DFT results

Within r²SCAN, Ga3As2Sb in Cm is found to have a lattice constant a of 17.92 Å, a lattice constant b of 4.124 Å, a lattice constant c of 8.254 Å, a density of 5.379 g/cm³, a mean distance to the nearest neighbour of 2.484 Å and a β of the conventional cell of 103.3 °. Ge2 Sr1 in R-3m, no. 166 was studied in r²SCAN, where its lattice constant a equals 4.065 Å, its lattice constant c equals 16.72 Å, its density equals 4.850 g/cm³ and its mean distance to the nearest neighbour equals 2.804 Å. Al1 Co2 Si2 in P-3m1, no. 164 was studied in r²SCAN, where its lattice constant a equals 3.891 Å, its lattice constant c equals 4.583 Å, its density equals 5.554 g/cm³ and its mean distance to the nearest neighbour equals 2.270 Å. Within r²SCAN, Ag1 In1 Sr1 in Imm2, no. 44 (-0.75% biaxial strain parallel to (001)) is found to have a lattice constant a of 4.938 Å, a lattice constant b of 7.936 Å, a lattice constant c of 8.372 Å, a density of 6.282 g/cm³, a mean distance to the nearest neighbour of 3.038 Å and a shortest distance from Ag to its first shell of neighbours of 2.859 Å. In experiments on Ag1 In1 Sr1 (Imm2), a = 4.959, b = 7.947, c = 8.519 Å (X-ray diffraction, on the paper's own axes). Within r²SCAN, W2IrRh in Pmm2 is found to have a lattice constant a of 2.757 Å, a lattice constant b of 4.444 Å, a lattice constant c of 4.817 Å, a density of 18.65 g/cm³ and a mean distance to the nearest neighbour of 2.714 Å. Bi1 In1 Ni1 in F-43m, no. 216 was studied in r²SCAN, where its lattice constant a equals 6.385 Å, its density equals 9.758 g/cm³, its mean distance to the nearest neighbour equals 2.765 Å and its mean distance from Bi to its 4 nearest neighbours equals 2.765 Å. As1 Ga1 N1 Sb1 in Pmn2_1, no. 31 was studied in r²SCAN (remark: doubtful), where its lattice constant a equals 4.110 Å and its lattice constant c equals 5.240 Å. Within GGA-PBEsol, Sn1 Ta3 in P4/mmm, no. 123 is found to have a lattice constant a of 4.429 Å, a lattice constant c of 3.705 Å, a density of 15.11 g/cm³ and a mean distance to the nearest neighbour of 2.887 Å. Within r2SCAN+rVV10, Pb1 S2 Zn1 in Pmn2_1, no. 31 (pressurized to 1 GPa) is found to have a lattice constant a of 3.919 Å, a lattice constant b of 11.30 Å, a lattice constant c of 4.379 Å, a density of 5.767 g/cm³, a mean distance to the nearest neighbour of 2.467 Å and a shortest distance from S to its first shell of neighbours of 2.259 Å. Within r2SCAN+D3(BJ), 3R-MoS2 (uniaxial [0001] strain of +2%) is found to have a lattice constant a of 3.169 Å, a lattice constant c of 18.77 Å, a density of 4.886 g/cm³, a mean distance to the nearest neighbour of 2.401 Å, a shortest distance from Mo to its first shell of neighbours of 2.401 Å and a longest distance from Mo to its first shell of neighbours of 2.402 Å. When unstrained MoS2 (3R, R3m) is measured, the density is 5.0098 g/cm³ (single crystal). When unstrained MoS2 (3R-MoS2 type, R3m) is measured, a = 3.166 Å. Al1 Cu1 Ru1 in Fmmm, no. 69 was studied in r²SCAN, where its lattice constant a equals 4.657 Å, its lattice constant b equals 7.695 Å, its lattice constant c equals 8.940 Å, its density equals 7.945 g/cm³ and its mean distance to the nearest neighbour equals 2.362 Å. Nb1 Rh1 in P4/mmm, no. 123 was studied in r²SCAN, where its lattice constant a equals 2.852 Å, its lattice constant c equals 3.845 Å, its density equals 10.40 g/cm³ and its mean distance to the nearest neighbour equals 2.786 Å. As measured, it has a = 2.842, c = 3.809 Å (diffraction). Within r²SCAN, Ag3 Bi6 Ni2 Pt1 in R-3, no. 148 (+0.5% biaxial strain parallel to (0001)) is found to have a lattice constant a of 7.580 Å, a lattice constant c of 16.90 Å, a density of 11.20 g/cm³, a mean distance to the nearest neighbour of 2.768 Å, a shortest distance from Pt to its first shell of neighbours of 2.838 Å and a longest distance from Pt to its first shell of neighbours of 2.853 Å. CsSbCl6 in R-3 was studied in r²SCAN, where its lattice constant a equals 9.739 Å, its lattice constant c equals 8.999 Å, its density equals 3.150 g/cm³ and its mean distance to the nearest neighbour equals 2.553 Å. Within GGA-PBEsol, MoSi2-type Au2Al is found to have a lattice constant a of 3.323 Å, a lattice constant c of 8.757 Å, a density of 14.46 g/cm³ and a mean distance to the nearest neighbour of 2.721 Å. B4 Ta1 W3 in Pmm2, no. 25 was studied in r²SCAN, where its lattice constant a equals 3.098 Å, its lattice constant b equals 3.194 Å, its lattice constant c equals 8.529 Å, its density equals 15.26 g/cm³ and its mean distance to the nearest neighbour equals 2.099 Å. Within r²SCAN, MgCd2SeTe2 in Cm (at 2 GPa) is found to have a lattice constant a of 14.72 Å, a lattice constant b of 4.459 Å, a lattice constant c of 6.260 Å, a density of 5.204 g/cm³, a mean distance to the nearest neighbour of 2.640 Å and a shortest distance from Mg to its first shell of neighbours of 2.526 Å. Within GGA-PBEsol, Pd7 Te1 in Fm-3m, no. 225 is found to have a lattice constant a of 7.879 Å, a density of 11.85 g/cm³ and a mean distance to the nearest neighbour of 2.786 Å. La2W4SiGe3C2 in I4mm (-0.8% uniaxial strain along [110]) was studied in r²SCAN, where its lattice constant a equals 5.980 Å, its lattice constant c equals 11.24 Å, its density equals 10.60 g/cm³, its mean distance to the nearest neighbour equals 2.348 Å, its shortest distance from Si to its first shell of neighbours equals 2.499 Å and its longest distance from Si to its first shell of neighbours equals 2.579 Å. Within r²SCAN, Zn4SSe2Te in Amm2 is found to have a lattice constant a of 4.044 Å, a lattice constant b of 8.085 Å, a lattice constant c of 11.42 Å, a density of 5.150 g/cm³ and a mean distance to the nearest neighbour of 2.419 Å. Within r²SCAN, Al5N2P2As in Imm2 is found to have a lattice constant a of 3.630 Å, a lattice constant b of 3.631 Å, a lattice constant c of 24.37 Å, a density of 3.099 g/cm³ and a mean distance to the nearest neighbour of 2.162 Å. Within r²SCAN, Au8 Cr1 in I4/mmm, no. 139 is found to have a lattice constant a of 8.709 Å, a lattice constant c of 4.115 Å, a density of 17.32 g/cm³ and a mean distance to the nearest neighbour of 2.865 Å. Within r²SCAN, Ga1 Nb1 Ni4 in C2/m, no. 12 (+1% biaxial strain parallel to (010)) is found to have a lattice constant a of 8.353 Å, a lattice constant b of 3.400 Å, a lattice constant c of 5.465 Å, a density of 8.991 g/cm³, a mean distance to the nearest neighbour of 2.526 Å and a shortest distance from Ni to its first shell of neighbours of 2.513 Å. Within r²SCAN, Hf3CO2 in Immm (+2% biaxial strain in the (001) plane) is found to have a lattice constant a of 3.243 Å, a lattice constant b of 4.592 Å, a density of 13.08 g/cm³, a mean distance to the nearest neighbour of 2.251 Å, a shortest distance from O to its first shell of neighbours of 2.308 Å and a strain normal to the (001) plane of -2.648 %. Within r²SCAN, ordered Ta2.5Nb0.5C2 in P4/m, no. 83 (pressurized to 1.5 GPa) is found to have a lattice constant a of 6.175 Å, a lattice constant c of 3.142 Å, a density of 14.50 g/cm³, a mean distance to the nearest neighbour of 2.315 Å, a shortest distance from C to its first shell of neighbours of 2.306 Å and a longest distance from C to its first shell of neighbours of 2.627 Å. Within r²SCAN, GeSi3 in R3m is found to have a lattice constant a of 3.885 Å, a lattice constant c of 38.06 Å, a density of 3.142 g/cm³ and a mean distance to the nearest neighbour of 2.369 Å. ordered Rb0.5Li0.5Br in Immm, no. 71 (uniaxial [100] strain of -1.5%) was studied in r²SCAN, where its lattice constant a equals 4.239 Å, its lattice constant b equals 7.538 Å, its lattice constant c equals 15.68 Å, its density equals 3.344 g/cm³, its mean distance to the nearest neighbour equals 2.750 Å and its shortest distance from Br to its first shell of neighbours equals 2.503 Å. O8 Si1 Sn6 in F-43m, no. 216 was studied in r²SCAN, where its lattice constant a equals 10.36 Å, its density equals 5.190 g/cm³, its mean distance to the nearest neighbour equals 1.938 Å, its shortest distance from O to its first shell of neighbours equals 1.651 Å and its longest distance from O to its first shell of neighbours equals 2.081 Å. Al1 Ge1 in P-1, no. 2 was studied in GGA-PBEsol, where its lattice constant a equals 4.241 Å, its lattice constant b equals 4.251 Å, its lattice constant c equals 5.723 Å, its density equals 3.962 g/cm³ and its mean distance to the nearest neighbour equals 2.488 Å. Within r²SCAN, Al1 Co2 Ni1 in P4/mmm, no. 123 is found to have a lattice constant a of 3.428 Å, a lattice constant c of 3.830 Å, a density of 7.507 g/cm³, a mean distance to the nearest neighbour of 2.424 Å, a shortest distance from Ni to its first shell of neighbours of 2.424 Å and a longest distance from Ni to its first shell of neighbours of 2.570 Å. Ca2 I1 N1 in P6_3/mmc, no. 194 was studied in r²SCAN, where its lattice constant a equals 3.804 Å, its lattice constant c equals 14.52 Å, its density equals 4.035 g/cm³, its mean distance to the nearest neighbour equals 2.694 Å, its shortest distance from Ca to its first shell of neighbours equals 2.499 Å and its longest distance from Ca to its first shell of neighbours equals 2.499 Å. Al6 As1 P3 Sb2 in P3m1, no. 156 (uniaxial [0001] strain of -0.5%) was studied in r²SCAN, where its lattice constant a equals 4.049 Å, its lattice constant c equals 19.96 Å, its density equals 3.359 g/cm³, its mean distance to the nearest neighbour equals 2.445 Å, its shortest distance from Sb to its first shell of neighbours equals 2.569 Å and its longest distance from Sb to its first shell of neighbours equals 2.656 Å.